Calculated properties

When ZnSiN₂ [R3m, rhombohedral] is calculated with PET-OMAD-S (machine-learned potential), the volume is 10.5 A^3/atom.

We ran r2SCAN on LuH2 [Fm-3m] (on the lattice of LaH2) and found that its bulk modulus K is 13 GPa.

We ran r2SCAN on VTaSi₂ [P-6m2, hexagonal] and found that its mean Fermi velocity ⟨vF⟩ is 3.419 10⁵ m/s, its isotropically averaged Drude plasma energy is 3.424 eV, its unscreened plasma energy in the basal plane is 2.816 eV, its bare c-axis plasma frequency ωp,c is 4.395 eV, its ⟨ρλ⟩ (orientational average) is 17.20 10⁻¹⁶ Ω m² and its product of resistivity and electron mean free path in the ab plane is 23.27 10⁻¹⁶ Ω m².

When TaNbC [P-3m1, trigonal] (superlattice period 2 + 2) is calculated with PBEsol, the volume is 13.7 A^3/atom.

We ran PBEsol on GeSi3 [Fmm2] (+1% uniaxial strain along [100]) and found that its volume is 21.9 A^3/atom.

When Ag3Rh [Pm-3m] is calculated with PBEsol, the E_form is 0.24 eV atom⁻¹.

We ran Stillinger-Weber (force field) on ordered ZnSe₀.₅Te₀.₅ [P-4m2, tetragonal] (+3% axial strain in the [001] direction) and found that its energy relative to the unstrained structure is 4.516 meV/atom and its uniaxial stress (tension positive) is 1.900 GPa.

When MgZn₂O₃ [I4/mmm, tetragonal] is calculated with PBEsol, the E_form is -1.84 eV atom⁻¹.

When BeHgS₂ [R3m, rhombohedral] (+3.6% axial strain in the [0001] direction) is calculated with PBEsol, the average Poisson strain is -1.265 %.

We ran PBEsol on ZrSiC2 [P3m1] and found that its calculated band gap is 0.84 eV.

We ran AM05 on β-BaCu₂S₂ (+3% equibiaxial strain in (001)) and found that its energy relative to the unstrained structure is 12.19 meV/atom and its mean in-plane stress σ∥ (positive = tensile) is 3.325 GPa.

When VNi₃ [I4/mmm, tetragonal] (in the NbNi₃ lattice) is calculated with LDA, the density of states N(E) averaged over approximately EF ± 0.2 eV is 0.724 states/eV per atom, the mean Fermi velocity ⟨vF⟩ is 2.578 10⁵ m/s and the maximum site-projected spin moment is 0.000 Bohr magnetons.

When AlBAs2 [R3m] (-0.8% biaxial strain in the (0001) plane) is calculated with MACE-MPA-0 (machine-learned potential), the energy relative to the unstrained structure is 0.982 meV/atom and the mean in-plane stress σ∥ (positive = tensile) is -1.064 GPa.

Measurements on HfB2 (P6/mmm) at ambient pressure find a volume of 9.90 Å³/atom (diffraction). We ran PET-OMAD-S (machine-learned potential) on AlB2-type HfB₂ [P6/mmm, hexagonal] (under 2.5 GPa) and found that its volume is 9.6 A^3/atom.

We ran MACE-MPA-0 (machine-learned potential) on cubic BAs (+1.2% equibiaxial strain in (110)) and found that its energy relative to the unstrained structure is 3.924 meV/atom and its mean in-plane stress σ∥ (positive = tensile) is 3.760 GPa.

When Al₂NP [Pmc2₁, orthorhombic] is calculated with PET-OMat-S (machine-learned potential), the θD from the mean sound velocity is 650.5 K.